When Ba3SrNb2O9 [P-3m1] (+3% uniaxial strain along [11-20]) is calculated with DD-RSH-CAM, the theoretical E_g is 5.58 eV.

When Cu2 Mn1 Se4 Si1 [No. 121] (+1.6% biaxial strain parallel to (001)) is calculated with SevenNet-0 (machine-learned potential), the lowest zone-centre optic mode frequency (negative when imaginary) is 49.50 cm-1.

We ran DFT-LDA on Ag6 Bi1 Sb1 [No. 25] and found that its volume per atom is 18.9 Å³/atom.

When HfW2TiSi4 [Pm] is calculated with MACE-MPA-0 (machine-learned potential) (remark: doubtful: it relaxed to a cell whose proportions differ from the given one's by over 8%), the enthalpy of formation is -0.37 eV per atom.

We ran HSE06 hybrid DFT on lithium strontium orthosilicate [No. 121] and found that its volume per atom is 11.1 Å³/atom.

We ran MACE-MPA-0 (machine-learned potential) on Cr1 Cu8 [No. 139] and found that its enthalpy of formation is 0.11 eV per atom.

We ran HSE06 hybrid DFT on Ba3B2Ti3O12 [P-62m] (+1.6% biaxial strain in the (0001) plane) and found that its theoretical E_g is 3.79 eV.

When C2 Cu1 In1 Ti4 [No. 187] is calculated with PET-OMAD-S (machine-learned potential), the enthalpy of formation is -0.62 eV per atom.

When CrB-type yttrium monosilicide [No. 63] is calculated with optPBE-vdW (remark: without LO-TO splitting), the highest Γ-point phonon frequency is 320 cm-1.

We ran HSE06 hybrid DFT on tungsten dioxydichloride [No. 26] (-3% biaxial strain parallel to (100)) and found that its theoretical E_g is 2.53 eV. In the lab, unstrained WO2Cl2 (Cc) shows a band gap of 2.8 eV (UV-vis diffuse reflectance).

We ran DD-PBE0 on Mo2 Se2 Te4 W1 [No. 187] (-4.5% biaxial strain parallel to (0001)) and found that its theoretical E_g is 0.59 eV.

When CuAu-I-type IrMn (under +3.6% shear between [110] and [001]) is calculated with DFT-LDA, the average DOS within approximately ±0.4 eV of the Fermi level is 1.091 states/eV per atom, the max. atomic spin moment m_s is 2.230 μB, the ΔE vs. the undeformed cell is 13.16 meV/atom and the shearing stress (τ) is 9.416 GPa.

When Al3P2As [P3m1] is calculated with rMGGAC, the hole effective mass (harmonic mean over directions) is 0.386 m0.

We ran PET-OMat-S+D3(BJ) (machine-learned potential) on WMo2S4Te2 [Cm] (+1% uniaxial strain along [010]) (remark: without LO-TO splitting) and found that its highest Γ-point phonon frequency is 430 cm-1.

We ran r2SCAN meta-GGA on Bi2 S6 Sr1 [No. 162] and found that its lattice constant a is 6.678 Å, its lattice constant c is 6.565 Å, its mass per unit volume is 4.571 g/cm3, its average distance from each atom to its closest neighbor is 2.668 Å, its shortest S–neighbor distance in the first coordination shell is 2.622 Å and its longest S bond length in the first coordination shell is 2.622 Å.

When Au1 Ni2 Si1 [No. 123] (cell parameters taken from Ni2AuGa) is calculated with OFR2 (remark: doubtful), the average DOS within approximately ±0.2 eV of the Fermi level is 0.782 states/eV per atom and the max. atomic spin moment m_s is 0.000 μB.